Computed values

- CoBaRbH6 [F-43m, no. 216]: HSE06 hybrid DFT calculated band gap 4.24 eV
- titanium dioxide-B: r2SCAN meta-GGA density 3.72 g/cm³, cohesive energy 6.78 eV/atom [observed: density = 3.73 g/cm³ (TiO2(B), monoclinic); TiO2 (phase not stated): cohesive energy = 6.45 eV per atom (heats of formation)]
- alpha-bismuth triborate [C2, no. 5]: HSE06 hybrid DFT calculated least direct gap 5.75 eV
- rock-salt chromium nitride: r2SCAN meta-GGA density 6.12 g/cm³, energy above competing phases 32 meV/atom, cohesive energy 4.97 eV/atom, states at Fermi level 0.03 per eV per atom [observed: density = 6.12 g/cm³ (fcc), cohesive energy = 5.15 eV per atom (rock-salt)]
- NaRh2Zn3 [P6/mmm]: r2SCAN meta-GGA bulk modulus 93 GPa
- Nb5Te4 [I4/m, no. 87]: r2SCAN meta-GGA volume 22.2 Å³ per atom [observed: volume = 21.63 Å³/atom (diffraction)]
- NbTlO4 [C2/c, no. 15]: r2SCAN+rVV10 volume 12.2 Å³ per atom
- Co4Mg3Ge4 [I4/mmm, no. 139]: r2SCAN meta-GGA energy of formation -0.16 eV per atom
- PSO2F5 [P1, no. 1]: r2SCAN+D4 energy of formation -2.20 eV per atom
- NbBe2N3 [P6_122, no. 178]: r2SCAN meta-GGA volume 9.6 Å³ per atom
- Fe2Na3O4 [C222_1, no. 20]: r2SCAN meta-GGA gain of a non-collinear order over the lowest collinear one 0.0 meV per magnetic atom, gain of a non-collinear order with the crystal held 0.0 meV per magnetic atom, gain of a non-coplanar order over the lowest flat or collinear one 0.0 meV per magnetic atom, gain of the lowest order found, collinear or not, over the try's own 0.0 meV per magnetic atom, net moment per magnetic atom with spins free to turn 0.50 μB, magnetisation with spins free to turn 0.10 T
- sodium germanate [Cmc2_1, no. 36]: r2SCANh net moment 0.00 μB per atom
- niobium dioxide [P2_1/c, no. 14]: DFT (PBE) energy of formation -2.47 eV per atom [observed: NbO2 (I41/a): formation enthalpy = -796.2 kJ/mol (298 K)]
- SrPt [Pnma]: r2SCAN meta-GGA density 8.89 g/cm³, energy above competing phases 41 meV/atom, cohesive energy 4.60 eV/atom, states at Fermi level 0.08 per eV per atom
- Fe3NaK2Se4 [C2, no. 5]: r2SCAN meta-GGA density 4.06 g/cm³, cohesive energy 3.47 eV/atom
- Cs2LiSbBr6 [Fm-3m]: r2SCAN+rVV10 shear modulus 12.1 GPa, Young's modulus 31 GPa
- Cs3SrTlSn3 [Cc]: r2SCAN meta-GGA energy of formation -0.35 eV per atom
- BiAsPoO2 [P2_1/c, no. 14]: r2SCAN+rVV10 density 7.97 g/cm³, cohesive energy 3.57 eV/atom
- Cr3F7 [Cmcm, no. 63]: r2SCAN+U volume 14.7 Å³ per atom
- Cs2GeBr2Cl2 [I4/mmm]: r2SCAN meta-GGA volume 37.3 Å³ per atom
- CrCs2PS5 [P2_1/m, no. 11]: r2SCAN+rVV10 net moment 0.00 μB per atom
- Hg10Te9 [R3m, no. 160]: r2SCAN meta-GGA volume 35.5 Å³ per atom
- PbPt3Cs [P-3m1, no. 164], NSP calculation: r2SCAN meta-GGA energy of formation -0.08 eV per atom
- BaPt(CN)4 [C2/m], no spin: r2SCAN meta-GGA volume 20.1 Å³ per atom
- Pb3H2S3Br2 [Cm, no. 8]: r2SCAN+rVV10 density 5.64 g/cm³, energy above competing phases 35 meV/atom, cohesive energy 3.22 eV/atom
- Tc2OsCrSr4O12 [P2_1, no. 4]: r2SCAN meta-GGA density 6.72 g/cm³, energy above competing phases 2 meV/atom, cohesive energy 5.70 eV/atom
- Nb5GaSn2 [I4/mcm]: DFT (PBE) net moment 0.00 μB per atom
- Sr2WO4F2 [P-1], gap: HSE06, wavelength: 589, thickness: 500: r2SCAN with independent particles and HSE06's gap, where absorption reaches 1 per μm photon energy at which absorption reaches 1 per μm 6.55 eV
- vanadium(V) oxide [C2/m, no. 12]: an optimally tuned hybrid calculated band gap 3.88 eV [observed: V2O5 (Pmmn): band gap = 2.3 eV]
- cubic BaPbO3 [Pm-3m]: r2SCAN meta-GGA energy of formation -1.90 eV per atom
- Cr4Na3O8 [R-3m, no. 166]: r2SCAN meta-GGA volume 10.4 Å³ per atom
- Co2LiO4 [C2/c, no. 15]: r2SCAN+U calculated band gap 1.50 eV